rock-salt YSe (Fm-3m), +1.6% axial strain along [001] at fixed cross-section by LAK → density of states within about 0.2 eV of the Fermi level 0.522 states/eV per atom, mean Fermi velocity 8.065 10⁵ m/s, energy relative to the unstrained cell 3.114 meV/atom, uniaxial stress, positive in tension 2.699 GPa
BaKP (F-43m), +1.2% (110) biaxial strain by HSE06 → calculated band gap 1.73 eV
WC-type RuB, uniaxially strained by +1.6% along [11-20] by r²SCAN → mean transverse strain -0.365 %
ZnSnP14 (Pnma), -3% uniaxial strain along [010] by PBEsol → uniaxial stress, positive in tension -5.217 GPa
TaRuFeTl (F-43m) by HSE06 → shear modulus (Hill average) 113.4 GPa, Young's modulus (Hill average) 291.3 GPa, elastic constant C11 348.1 GPa, elastic constant C12 163.4 GPa, elastic constant C44 130.1 GPa, Poisson's ratio (Hill average) 0.284
Fe2MoTiAs4 (Pm) by PET-OMat-S (machine-learned potential) → shear modulus (Hill average) 62.06 GPa, Young's modulus (Hill average) 158.7 GPa, Poisson's ratio (Hill average) 0.278, longitudinal speed of sound in a polycrystal 5.236 km/s, transverse speed of sound in a polycrystal 2.902 km/s, elastic Debye temperature 384.9 K
C18H8N4O2 (C2/m), uniaxially strained by -1% along [100] by r2SCAN+D3(BJ) → volume 9.5 Å³ per atom; vs experimental value: unstrained C18H8N4O2 (C2/m): volume = 10.04 Å³/atom (296 K, diffraction)
PbIr2B2 (I4/mmm) by PBEsol → formation energy 0.03 eV per atom
LaNi2O4 (I41/a) by PBEsol → elastic constant C13 133.2 GPa, elastic constant C33 383.6 GPa, elastic constant C44 56.13 GPa, largest spin moment on one atom 0.399 μB, Poisson's ratio (Hill average) 0.368, longitudinal speed of sound in a polycrystal 5.956 km/s
In3GaAl2N6 (Pm), Pm order with 38% unlike pairs by r²SCAN → lattice constant a 5.795 Å, lattice constant b 3.308 Å, lattice constant c 8.117 Å, density 5.892 g/cm³, mean distance to the nearest neighbour 1.964 Å
Ga4InCu2 (C2/m), +3% (100) biaxial strain by PET-OMAD-S (machine-learned potential) → energy relative to the unstrained cell 6.631 meV/atom, mean in-plane stress, positive in tension 2.068 GPa
CoCr2 (Fd-3m) by PBEsol → volume 11.1 Å³ per atom
Ti2MoS2Se4 (P3m1) by vdW-DF2 (remark: doubtful: the gap is so narrow that the bands may be crossed or inverted) → calculated smallest direct gap 0.838 eV
Al3CuP2Te2 (P-4m2) by HSE06 → calculated smallest direct gap 1.399 eV, shear modulus (Hill average) 34.98 GPa, Young's modulus (Hill average) 89.97 GPa, elastic constant C11 128.2 GPa, elastic constant C12 31.62 GPa, elastic constant C13 53.00 GPa
Al8C2S7O (Cm), -0.75% (010) biaxial strain by HSE06 → longest distance from S to its first shell of neighbours 2.402 Å, strain normal to the (010) plane 0.401 %
W2HfC2 (R-3m) by PBEsol → lattice constant a 3.074 Å, lattice constant c 22.27 Å, density 15.58 g/cm³, mean distance to the nearest neighbour 2.151 Å